First-principles data

chalcopyrite ZnSiN2, -2% biaxial strain in the (110) plane by HSE (remark: without LO-TO splitting) => highest phonon wavenumber at q = 0 (without LO–TO splitting) 932 cm⁻¹
orthorhombic MnCo in Pmma, at 2 GPa by GGA-PBEsol (remark: without LO-TO splitting) => highest phonon wavenumber at q = 0 (without LO–TO splitting) 327 cm⁻¹
alpha-Li2O, +1.6% biaxial strain in the (110) plane by r²SCAN (remark: without LO-TO splitting) => highest phonon wavenumber at q = 0 (without LO–TO splitting) 540 cm⁻¹; vs measured: unstrained Li2O (antifluorite, Fm-3m): highest zone-centre phonon 520 cm⁻¹ (powder, Raman spectroscopy)
rhombohedral In3Ga2As2Bi3 in R3m by GGA-PBEsol (remark: without LO-TO splitting) => highest phonon wavenumber at q = 0 (without LO–TO splitting) 228 cm⁻¹
orthorhombic TaRuIrCu in Pmmm by GGA-PBEsol (remark: without LO-TO splitting) => highest phonon wavenumber at q = 0 (without LO–TO splitting) 228 cm⁻¹
hexagonal Ca2AuCuP2 in P-6m2, -0.5% biaxial strain in the (10-10) plane by SevenNet-0 (machine-learned potential) (remark: without LO-TO splitting) => highest phonon wavenumber at q = 0 (without LO–TO splitting) 311 cm⁻¹
monoclinic Na2H2ClF3 in Pm, +3% biaxial strain in the (001) plane by r²SCAN (remark: without LO-TO splitting) => highest phonon wavenumber at q = 0 (without LO–TO splitting) 2222 cm⁻¹
ScZr2MgN in P4/mmm, +2.4% biaxial strain in the (001) plane by PET-OMat-S (machine-learned potential) (remark: without LO-TO splitting) => highest phonon wavenumber at q = 0 (without LO–TO splitting) 524 cm⁻¹
tetragonal LaZr2Ir2 in I4/mmm, at 1 GPa by PET-MAD-S 1.6 (machine-learned potential) (remark: without LO-TO splitting) => highest phonon wavenumber at q = 0 (without LO–TO splitting) 224 cm⁻¹
orthorhombic ReRh2 in Cmcm, at 2.5 GPa by PET-OMat-S (machine-learned potential) (remark: without LO-TO splitting) => highest phonon wavenumber at q = 0 (without LO–TO splitting) 259 cm⁻¹
orthorhombic Zn2GeO4 in Cmmm, on the lattice of Zn2SnO4 by r²SCAN (remark: doubtful: two programs disagree under PBEsol; without LO-TO splitting) => highest phonon wavenumber at q = 0 (without LO–TO splitting) 642 cm⁻¹; vs measured: unstrained Zn2GeO4 (R-3): highest zone-centre phonon 802 cm⁻¹ (micro-Raman)
trigonal InGa5P5Sb in P3m1 by GGA-PBEsol (remark: without LO-TO splitting) => highest phonon wavenumber at q = 0 (without LO–TO splitting) 369 cm⁻¹